DFT results

DFT (r2SCAN) gives RhTiP in Pnma a ΔEf of -1.25 eV per atom.
r2SCAN+rVV10 with independent particles and HSE06's gap, at 589 nm gives SnOF₂ in C2/c a refractive-index anisotropy Δn at 589 nm (when below the direct energy gap) of 0.134 and an index of refraction at λ = 589 nm (if hν is below the direct bandgap) of 1.69.
DFT (r2SCAN) gives LiNbTeO5 in P21 a ΔEf of -2.14 eV per atom.
DFT (r2SCAN) predicts that Mo₂In₂BaO₈ in R3̄m has a ΔEf of -2.12 eV per atom.
anisotropic Eliashberg theory in PBEsol predicts that MoTiB in Cmcm has a superconducting transition temperature from anisotropic Eliashberg theory of 0.0 K.
DFT (r2SCAN) gives GaSr₆Ge in R3̄ a net magnetization of 0.00 Bohr magnetons per atom.
DFT (r2SCAN) predicts that tetragonal Mo₂B has a net magnetization of 0.00 Bohr magnetons per atom.
DFT (r2SCAN) predicts that wurtzite-stannite Cu2CdGeS4 in Pmn21 has a calculated bandgap of 0.81 eV. Experiment gives it a band gap of 2.05 eV (orthorhombic).
r2SCAN+rVV10 predicts that Ti2NbB4Cl2 in P-3m1 has a mass per unit volume of 4.65 g/cm^3, a formation energy ΔEcp relative to the most competing phases of 45 meV/atom, a cohesive energy of 6.20 eV per atom and a DOS at the Fermi level of 0.23 per eV per atom.
a learned potential, Reuss's bound at 300 K, on a structure that the potential relaxed and DFT didn't gives CoZr₂ in I4/mcm a KR (300 K, MLIP) of 112.7 GPa. In the lab, it shows a bulk modulus of 100 GPa (tetragonal CuAl2-type, 303 K, high-pressure synchrotron XRD).
hybrid DFT (HSE06) gives MgK₄As₂ in R3̄m a calculated bandgap of 1.02 eV.
DFT (r2SCAN) gives Ag₂Mg₄Li₂Si₃ in Immm a net magnetization of 0.00 Bohr magnetons per atom.
DFT-PBEsol gives CaRhZnH in P-6m2 a ρel-ph (T = 300 K, lowest-resistivity direction) of 7.54 μΩ·cm, an electrical resistivity anisotropy ratio (max/min) of 1.01, a ρph(77 K) from Ziman's resistivity formula of 1.12 μΩ·cm, a relative temperature coefficient of the electron-phonon resistivity, d(ln ρ)/dT, at 300 K of 0.43 % per K, a Drude transport lifetime τtr at T = 300 K of 23.5 fs and an unscreened plasma energy ħω_p calculated with the PBEsol functional of 5.23 eV.
DFT (r2SCAN) gives ScYS₃ in Pnma a mass per unit volume of 3.59 g/cm^3, a formation energy ΔEcp relative to the most competing phases of 11 meV/atom and a cohesive energy of 5.70 eV per atom. When ScYS3 (orthorhombic, Pna21) is measured, the density is 3.63 g/cm³ (single crystal, X-ray density).
a fit to the RPA's screening (on r2SCAN's bands) predicts that NaK₂BP₂ in Immm has a range-separation parameter of 1.10 Å⁻¹.
PBEsol, Reuss's bound at 300 K gives OsY₃ in Pnma a PBEsol Reuss bulk modulus KR at 300 K of 67.1 GPa.
Boltzmann equation in r2SCAN predicts that ZnF₂ in Pbcn has a mean phonon thermal conductivity at 300 K calculated with the r2SCAN functional of 5.12 W/m·K.
hybrid DFT (HSE06) gives SnSr₂O₄ in Cmce a calculated Eg (direct) of 4.73 eV. As measured, it has an optical gap of 4.6 eV (roughly, at an unstated temperature, by optical absorption).
DFT (r2SCAN) gives Ba3Ga2TiO8 in Pc an average volume per atom of 14.7 Å³/atom.
DFT (r2SCAN) gives K2UTiO6 in Fm-3m a high-frequency dielectric constant ε∞ of 5.61, a lowest optical phonon frequency at Γ of 127 cm⁻¹, a highest Γ-point phonon frequency including LO–TO splitting of 822 cm⁻¹ and a mean infrared-active phonon frequency of 152 cm⁻¹.
DFT (r2SCAN) predicts that Na₃₂O₁₅ in Im3̄m has a net magnetization of 0.00 Bohr magnetons per atom.
r2SCAN+rVV10 predicts that CuLi₃Cl₄ in Pm3̄m has a net magnetization of 0.00 Bohr magnetons per atom.
r2SCAN+D4 gives AgAuH2S2 in P2/c a ΔEf of -0.11 eV per atom.
r2SCAN+rVV10 predicts that alpha-NaFeO2-type BiKS₂ has an effective mass of electrons of 0.29 m_0.